marcasite NaO$_2$ was studied in revPBE, where its density of states within about 0.2 eV of the Fermi level equals 1.093 states/eV per atom. Experiment gives CuGaS2 (I-42d) a volume of 18.75 Å³/atom (diffraction). chalcopyrite CuGaS2 [I-42d] was studied in PET-OMat-S (machine-learned potential), where its volume equals 19 Å³ per atom. Within r2SCAN, Ni2GaAl [Fm-3m] is found to have a density of states within about 0.2 eV of the Fermi level of 0.406 states/eV per atom and a mean Fermi velocity of 7.433 10⁵ m/s. Within optB88-vdW, indium incorporated on the tungsten sublattice (InW) in WNbSe$_2$Te$_2$ [No. 187] (1-in-4 replacement) is found to have a density of states within about 0.4 eV of the Fermi level of 0.642 states/eV per atom. Substitutional arsenic (AsSn) in lonsdaleite-type Sn (x_As = 6.25%) was studied in LDA, where its lattice constant a equals 4.544 Å, its lattice constant c equals 7.407 Å, its mean distance from the doped site to its 4 nearest neighbours equals 2.720 Å and its change in volume per atom equals -1.778 %. CsI(110) [No. 225] (13.9 Å thick film) was studied in PBE, where its mean distance to the nearest neighbour equals 3.843 Å, its distance between the film's outermost nuclei equals 10.98 Å and its shortest distance between two atoms equals 3.803 Å. Sb substituting for S (next to 4 Cd) in Cd2ZnS3 [P3m1] (1 in 12) was studied in r2SCAN, where its lattice constant a equals 4.035 Å, its lattice constant c equals 10.21 Å, its mean distance from the doped site to its 4 nearest neighbours equals 2.729 Å and its change in volume per atom equals 2.488 %. Within MACE-MPA-0 (machine-learned potential), Ti$_3$SrBa$_2$O$_9$ [No. 156] is found to have a volume of 13 Å³ per atom. Bromine incorporated on the selenium sublattice (BrSe) in ordered PtSSe$_{0.5}$Te$_{0.5}$ [No. 6] (1-in-4 replacement) was studied in vdW-DF-C09, where its density of states within about 0.4 eV of the Fermi level equals 0.317 states/eV per atom. ordered Mg$_{0.5}$Zn$_{0.5}$Si$_{0.5}$Ge$_{0.5}$O$_3$ [No. 146] was studied in PBE, where its static dielectric constant equals 14. Within MACE-MPA-0 (machine-learned potential), a neutral La vacancy in ZnLa2TiO6 [R-3] (30-atom cell, from the pure elements) is found to have a formation energy of 11.4 eV. When InSe (R3m) is measured, the band gap is 1.35 eV (at an unstated temperature, from exciton peaks in transmission). γ-InSe [R3m] was studied in HSE06@PBE, where its theoretical band gap equals 1.0 eV. Al3GaAs4 [Cm] was studied in SCAN (remark: doubtful: it includes the strain energy of another functional's geometry), where its formation energy equals -0.5 eV per atom. Within r2SCAN+D3(BJ)-ATM, ordered Ta$_{0.5}$Nb$_{0.5}$Se$_4$(110) [No. 89] (12.5 Å thick film) (remark: doubtful: it includes the strain energy of another functional's geometry) is found to have a surface energy of 0.2 J/m². ReMoS$_3$Se [No. 6] was studied in LDA (remark: doubtful: it includes the strain energy of another functional's geometry), where its formation energy equals -0.7 eV per atom. ordered LiCl$_{0.5}$Br$_{0.5}$(110) [No. 123] (21.4 Å thick film) was studied in HSE06@PBE, where its theoretical smallest direct gap equals 6.503 eV.